{"formula": "GdN (gadolinium(III) nitride)", "sg": "Fm-3m", "case": "(001) in-plane biaxial strain of -3%", "xc": "PET-OMat-S (machine-learned potential)", "strain energy Es [meV per atom]": 30.93, "average of the two in-plane principal stresses (tension taken as positive) [GPa]": -11.54}
{"formula": "FePt3", "sg": "P4/mmm", "case": "-1.6% uniaxial strain along [001]", "xc": "SevenNet-0 (machine-learned potential)", "strain energy Es [meV per atom]": 1.096, "axial stress under uniaxial loading (tensile positive) [GPa]": -1.459}
{"formula": "Ta3PtSi4", "sg": "Pm", "xc": "MACE-MPA-0 (machine-learned potential)", "remark": "doubtful: it relaxed to a cell whose proportions differ from the given one's by over 8%", "average volume per atom [Å3/atom]": 15.3}
{"formula": "Bi2 Ge1 Sb2 Se7", "sg": "P-3m1", "xc": "r2SCAN+rVV10", "remark": "doubtful: the gap is so narrow that the bands may be inverted", "mh* (harmonic average over directions) [m0]": 0.130}
{"formula": "cubic Cs3Sb", "sg": "Fm-3m", "case": "at 1.5 GPa", "xc": "DFT (PBEsol)", "mh* (harmonic average over directions) [m0]": 0.558}
{"formula": "Sn2GeSeTe2", "sg": "P-3m1", "case": "-0.8% biaxial strain in the (0001) plane", "xc": "DFT (PBEsol)", "lattice parameter along the a axis [angstrom]": 4.220, "length of lattice vector c [angstrom]": 10.67, "theoretical density [g/cm3]": 6.501, "mean distance to the closest neighbouring atom [angstrom]": 2.967, "shortest Ge–neighbor distance in the first coordination shell [angstrom]": 2.959, "maximum distance from Ge to its first-shell neighbors [angstrom]": 2.959}
{"formula": "LiBiO3", "sg": "R-3", "lab value": "LiBiO3 (Pccn): optical gap = 1.8 eV (diffuse reflectance)", "xc": "PBE0@PBE", "calculated direct band gap [eV]": 3.245}
{"formula": "Au2 Fe1 Mn1", "sg": "Pmmm", "xc": "DFT (PBE)", "total magnetic moment per atom [μ_B/atom]": 0.00}
{"formula": "N5 Ti2 V1 Zr2", "sg": "R-3m", "case": "(0001) in-plane biaxial strain of -0.8%", "xc": "r2SCAN+rVV10", "calculated energy gap [eV]": 0.00}
{"formula": "Hf1 O6 Sn1 Sr2", "sg": "Fm-3m", "xc": "DFT (PBE)", "effective mass of electrons [m0]": 0.35}
{"formula": "As7 Ca2 Ni12", "sg": "P-6", "xc": "DFT (PBE)", "total magnetic moment per atom [μ_B/atom]": 0.00}
{"formula": "L12 Pt3Ag", "case": "(110) in-plane biaxial strain of +1%", "xc": "DFT (PBEsol)", "remark": "without LO-TO splitting", "maximum zone-center phonon frequency (no LO-TO splitting) [cm⁻¹]": 205}
{"formula": "YSc2InN4", "sg": "I4/mmm", "xc": "DFT (r2SCAN)", "average volume per atom [Å3/atom]": 12.6}
{"formula": "C1 Si1 Sn1 Zr1", "case": "sheet", "xc": "DFT (PBE)", "mean distance to the closest neighbouring atom [angstrom]": 2.173, "thickness excluding van der Waals radii [angstrom]": 4.880, "lattice parameter along the a axis [angstrom]": 3.025, "b-axis lattice constant [angstrom]": 3.189, "average distance from the Zr site to its 6 nearest neighbors [angstrom]": 3.005}
{"formula": "Al2 As5 In5 P2", "sg": "R3m", "xc": "DFT (r2SCAN)", "calculated energy gap [eV]": 0.69}
{"formula": "TiAgAl2", "sg": "Fm-3m", "xc": "PET-OMat-S (machine-learned potential)", "Hill shear modulus [GPa]": 29.80, "Young's modulus E in the Hill approximation [GPa]": 81.17, "Poisson's ratio (Voigt–Reuss–Hill average)": 0.362, "longitudinal wave velocity of the polycrystalline aggregate [km/s]": 5.090, "isotropic aggregate VS [km/s]": 2.368, "Debye characteristic temperature from elastic data [K]": 312.6}
{"formula": "SiSn", "sg": "P3m1", "xc": "DFT (PBEsol)", "mean density of states in a window of roughly ±0.2 eV centred on EF [states/eV per atom]": 0.144}
{"formula": "Cr1 O6 Re1", "sg": "P4/mmm", "case": "10 GPa", "xc": "DFT (PBEsol)", "Fermi-level density of states [states/eV per atom]": 0.283}
{"formula": "AgPb3", "sg": "I4/mmm", "xc": "DFT (PBEsol)", "mean density of states in a window of roughly ±0.2 eV centred on EF [states/eV per atom]": 0.420, "avg. Fermi velocity vF [10⁵ m/s]": 9.978}
{"formula": "Cd5 S2 Se2 Te1", "sg": "I-4m2", "xc": "Stillinger-Weber (force field)", "Hill shear modulus [GPa]": 30.47, "Young's modulus E in the Hill approximation [GPa]": 76.75, "elastic constant C11 [GPa]": 92.91, "elastic constant C12 [GPa]": 27.29, "elastic constant C13 [GPa]": 37.48, "elastic constant C33 [GPa]": 88.23}
{"formula": "TiSiC2", "sg": "P3m1", "case": "-2.4% biaxial strain in the (0001) plane", "xc": "hybrid DFT (HSE06)", "calculated direct band gap [eV]": 1.459}
{"formula": "In2 La1 N3", "sg": "P-3m1", "xc": "DFT (PBE)", "theoretical density [g/cm3]": 7.674, "mean distance to the closest neighbouring atom [angstrom]": 2.441, "lattice parameter along the a axis [angstrom]": 3.522, "length of lattice vector c [angstrom]": 8.269, "average distance from the La site to its 6 nearest neighbors [angstrom]": 2.521}
{"formula": "Al1 Ni1 O6 Y2", "sg": "R-3", "case": "(0001) biaxial strain, ε∥ = +2%, ε⊥ = 0", "xc": "DFT (PBEsol)", "mean distance to the closest neighbouring atom [angstrom]": 1.985, "shortest Y–neighbor distance in the first coordination shell [angstrom]": 2.244, "maximum distance from Y to its first-shell neighbors [angstrom]": 2.244}
{"formula": "MAX-phase Ti2CGe", "case": "-1.5% uniaxial deformation along [0001]", "lab value": "unstrained Ti2CGe (H-phase, hexagonal, P63/mmc): density = 5.64 g/cm³ (X-ray); unstrained Ti2CGe (P63/mmc): a = 3.078, c = 12.934 Å (298 K)", "xc": "DFT (PBEsol)", "lattice parameter along the a axis [angstrom]": 3.067, "length of lattice vector c [angstrom]": 12.70, "theoretical density [g/cm3]": 5.790, "mean distance to the closest neighbouring atom [angstrom]": 2.254, "shortest Ti–neighbor distance in the first coordination shell [angstrom]": 2.106, "maximum distance from Ti to its first-shell neighbors [angstrom]": 2.106}
{"formula": "Eu2 Na4 P4 Sn1", "sg": "Cc", "xc": "PBE+U", "ΔEf [eV per atom]": -0.63}
{"formula": "LaFeO3 (lanthanum iron oxide)", "sg": "Pm-3m", "lab value": "LaFeO3 (Pnma): volume = 12.11 Å³/atom (diffraction)", "xc": "PBE+U", "remark": "doubtful", "average volume per atom [Å3/atom]": 12.3}
{"formula": "Al2SbAs", "sg": "P-4m2", "xc": "PET-OMat-S (machine-learned potential)", "Hill shear modulus [GPa]": 32.65, "Young's modulus E in the Hill approximation [GPa]": 82.19, "elastic constant C11 [GPa]": 105.6, "elastic constant C12 [GPa]": 23.36, "elastic constant C13 [GPa]": 42.21, "elastic constant C33 [GPa]": 84.26}
{"formula": "Al2NP", "sg": "R3m", "xc": "DFT (PBEsol)", "remark": "without LO-TO splitting", "maximum zone-center phonon frequency (no LO-TO splitting) [cm⁻¹]": 639}
{"formula": "2H-WSSe", "sg": "P63mc", "case": "+5.4% shear strain between [0001] and [11-20]", "xc": "GFN1-xTB (tight binding)", "strain energy Es [meV per atom]": 2.197, "shear stress component [GPa]": 0.641}
{"formula": "Ag2 Al1 Cu1", "sg": "I-4m2", "xc": "DFT (PBE)", "ΔEf [eV per atom]": -0.05}
{"formula": "ordered ZnSe0.5Te0.5", "sg": "P3m1", "case": "(11-20) in-plane biaxial strain of -1%", "xc": "PBE+D3", "minimum optical phonon frequency ω_min at the Γ point (imaginary modes negative) [cm⁻¹]": 31.79}
{"formula": "Cr1 Ge3 La1", "sg": "P63/mmc", "case": "(10-10) in-plane biaxial strain of -3%", "lab value": "unstrained Cr1 Ge3 La1 (hexagonal, P63/mmc): saturation moment per atom = 0.25 μB", "xc": "DFT (PBEsol)", "total magnetic moment per atom [μ_B/atom]": 0.23}